With WC, we obtain for the (100) surface of MnP-type NiSi [Pnma] (5.1 Å film) (remark: doubtful: it includes the strain energy of another functional's geometry) a surface formation energy of 2.56 J/m².
With PBE, we obtain for carbon replacing nitrogen (CN) (site 5 of 6) in trigonal Ga₂AlN₃ [P3m1] (16.7% C) (remark: doubtful) a net spin magnetisation per cell of 0.210 Bohr magnetons and a largest single-site spin moment (m_max) of 0.094 Bohr magnetons.
With rev-vdW-DF2, we obtain for indium replacing tantalum (InTa) in hexagonal TaWS₂Se₂ [P6̄m2] (1 in 4) an average DOS within approximately ±0.4 eV of the Fermi level of 0.281 states/eV per atom.
Calculations on monoclinic Bi₃SbSeTe₅ [Cm] with r2SCAN+rVV10 yield a volume of 33.5 Å3/atom.
Calculations on P substituting for Te (site 1 of 2) in Cd3SSeTe [P3m1] (16.7% P) with PBE (remark: doubtful) yield a net spin magnetisation per cell of 0.000 Bohr magnetons and a largest single-site spin moment (m_max) of 0.000 Bohr magnetons.
Calculations on YInTeSe [R3m] with HSE06 yield a calculated direct gap Eg,dir of 1.625 eV.
Calculations on cubic ordered ZnSe₀.₂₅S₀.₇₅ [P4̄3m] with AM05 yield a volume of 20.5 Å3/atom.
Calculations on the (101) surface of defect stannite ZnGa₂S₄ (18.6 Å film) with PBE yield a calculated direct gap Eg,dir of 1.953 eV.
Calculations on the (110) surface of cubic TaNiSi [F4̄3m] (9.9 Å film) with PBEsol yield an average DOS within approximately ±0.2 eV of the Fermi level of 0.380 states/eV per atom.
With PET-OMAD-S+D3(BJ) (machine-learned potential), we obtain for monoclinic ordered MoSe₁.₄Te₀.₆ [Cm] a compression modulus of 70 GPa.
Calculations on the (111) surface of cubic Mo [Im3̄m] (8.1 Å film) with PBE yield a vacuum work function of 4.01 eV. Experimentally, it has a work function of 4.36 eV (bcc, single crystal, (111) face).
Calculations on cubic ordered Mg₀.₂₅Cd₀.₇₅O [Pm3̄m] with PET-OMat-S (machine-learned potential) yield a volume of 12.9 Å3/atom.
Calculations on beta-HfNI with LDA yield a calculated largest gap near EF of 0.871 eV and a calculated energy gap between occupied and unoccupied states of 0.871 eV.
With MEAM (force field), we obtain for tetragonal FeNi₂ [I4/mmm] a wavenumber of the lowest-lying optical phonon at the Brillouin zone centre (negative if imaginary) of 121.6 cm⁻¹.
Calculations on a two-dimensional (2D) nanosheet of trigonal HfSeTe [P3m1] (1 layer) with LDA yield a vacuum work function of 5.03 eV.
With r2SCAN, we obtain for the (112̄0) surface of alpha-MoB₂ (10.6 Å film) an average DOS within approximately ±0.2 eV of the Fermi level of 0.481 states/eV per atom.
With HSE06, we obtain for the (110) surface of half-Heusler LiCdAs [F4̄3m] (8.9 Å film) an electron affinity of 3.41 eV.
Calculations on cubic ordered Si₀.₆₂₅Ge₀.₃₇₅ [P4̄3m] with PBEsol yield an a of 5.513 angstrom, a calculated density of 3.551 g cm⁻³, a ⟨dNN⟩ of 2.375 angstrom and a Ge–neighbour distance averaged over the 4 closest atoms of 2.395 angstrom.
Calculations on the (010) surface of monoclinic InAlO₃ [Cc] (6.1 Å film) with RPBE yield an electron affinity of 4.12 eV.
Calculations on the (100) surface of orthorhombic Na₂TeO₃ [Pma2] (15.9 Å film) with PET-OMAD-S (machine-learned potential) yield a surface formation energy of 0.39 J/m².
With WC, we obtain for the (110) surface of orthorhombic PtSn₄ [Ccce] (11.2 Å film) an average DOS within approximately ±0.2 eV of the Fermi level of 0.415 states/eV per atom.
Calculations on the (001) surface of orthorhombic BaAg₂SnS₄ [I222] (4.2 Å film) with PBE yield a ⟨dNN⟩ of 2.522 angstrom, a height difference between the highest and lowest nuclei in the film of 2.904 angstrom and a shortest nearest-neighbor distance of 2.411 angstrom.
With r2SCAN+D3(BJ), we obtain for 2H-SnS₂ [P3̄m1] (under +1% of biaxial strain in the (0001) plane) a calculated largest gap near EF of 1.514 eV and a calculated energy gap between occupied and unoccupied states of 1.514 eV. Measurements on unstrained SnS2 (P-3m1) find an optical gap of 2.29 eV (300 K, piezoreflectance).
With rev-vdW-DF2, we obtain for a two-dimensional (2D) nanosheet of orthorhombic ordered W₀.₅Mo₀.₅Te₂ [Pmma] (3 layers) an electron affinity of 3.93 eV.